Simulation summary

Ca$_2$NbVO$_6$ in No. 2 by r²SCAN+U → pressure coefficient of the band gap dE_g/dP -14.9 meV/GPa, calculated dE_g/d ln V 2.62 eV, calculated volume deformation potential of the minimum direct band gap 2.26 eV, d ln M/d ln V 0.33, inverse volume compressibility 176 GPa
Zr6VBi2 in P-62m by r2SCAN → electron occupation of the 4d subshell per zirconium atom 3.1, normalized first moment of the occupied Zr 4d projected density of states about E$_F$ -1.63 eV, electron occupation of the 3d subshell per vanadium atom 3.9, normalized first moment of the occupied V 3d projected density of states about E$_F$ -1.53 eV, electron occupation of the 6s subshell per bismuth atom 1.6, normalized first moment of the occupied Bi 6s projected density of states about E$_F$ -11.79 eV
KLiSrBr$_4$ in No. 11 by r²SCAN+rVV10 shifted to the HSE06 gap → refractive index extrapolated to infinite wavelength 1.73, electronic dielectric constant 3.00, n(589 nm) 1.76, long-wavelength refractive-index anisotropy 0.017, optical birefringence at 589 nm 0.016, Abbe no. 36
Li3AgZr2S6 in C2/m by HSE06 → calculated direct gap E$_g$^dir 1.38 eV, calculated E$_g$ (with SOC) 1.26 eV
KSc$_5$S$_8$ in No. 12 by r2SCAN → average Bader volume of K 24.1 Å3, average Bader volume of Sc 10.1 Å3, average Bader volume of S 30.2 Å3
Mg2Au6Sn in C2/m by r2SCAN → Fermi-level DOS including spin-orbit effects 0.28 per eV per atom
Sc$_5$IrCu$_4$ in No. 123 by r2SCAN → Fermi-level DOS including spin-orbit effects 0.59 per eV per atom, cohesive energy including spin-orbit coupling 4.64 eV per atom
FrNbTe$_3$ in No. 186 by r²SCAN+rVV10 → electric field gradient (EFG) V$_{zz}$ at francium nuclei 4.63 ×10²¹ V/m², asymmetry parameter of the electric field gradient at Fr 0.00, electric field gradient (EFG) V$_{zz}$ at niobium nuclei -4.58 ×10²¹ V/m², asymmetry parameter of the electric field gradient at Nb 0.00, unsigned quadrupole coupling constant (QCC) of Nb 35.4 MHz, position of the highest-frequency peak in the niobium NQR spectrum 5.90 MHz
Ba$_2$CaCu$_2$ in No. 127 by r2SCAN → unsigned quadrupole coupling constant (QCC) of Ca 0.278 MHz, position of the highest-frequency peak in the calcium NQR spectrum 0.060 MHz, electric field gradient (EFG) V$_{zz}$ at copper nuclei 2.84 ×10²¹ V/m², asymmetry parameter of the electric field gradient at Cu 0.66, unsigned quadrupole coupling constant (QCC) of Cu 15.1 MHz, position of the highest-frequency peak in the copper NQR spectrum 8.09 MHz
C$_{16}$H$_{12}$N$_2$O in No. 2 by r²SCAN+rVV10 shifted to the HSE06 gap → refractive index extrapolated to infinite wavelength 1.91, electronic dielectric constant 3.66, n(589 nm) 2.00, long-wavelength refractive-index anisotropy 0.634, optical birefringence at 589 nm 0.753, Abbe no. 13
K$_2$InPuO$_6$ in No. 225 by r²SCAN shifted to the HSE06 gap → direct absorption onset at α = 10 μm⁻¹ 2.93 eV, α$_{direct}$ at λ = 589 nm 0.00 per μm, ideal solar cell efficiency for a 0.5 μm thick absorber with direct absorption only 6.2 %
anticotunnite Li$_2$O by HSE06 → calculated energy band gap 7.48 eV; vs experimental value: Li2O (Fm-3m): optical gap 6.6 eV (optical absorption)
α-Zn3P2 in P42/nmc by r²SCAN + SOC → SOC-induced valence-band spin splitting 0.00 meV, spin-splitting parameter α of the valence band 0.00 eV Å, spin-splitting energy ΔE (CB) 0.00 meV, SOC-induced spin-splitting parameter α (conduction band) 0.00 eV Å
MgHfCo$_4$ in No. 216 by r2SCAN → magnetization M 0.90 μ_B/atom
CoNi$_5$ in No. 38 by r2SCAN → μ_0M_s 1.00 T, spin polarization at E$_F$ -78 %
Mn$_4$Co$_2$GeSi in No. 115 by r2SCAN → electron occupation of the 4p subshell per germanium atom 3.4, normalized first moment of the occupied Ge 4p projected density of states about E$_F$ -4.59 eV, electron occupation of the 3p subshell per silicon atom 3.3, normalized first moment of the occupied Si 3p projected density of states about E$_F$ -4.64 eV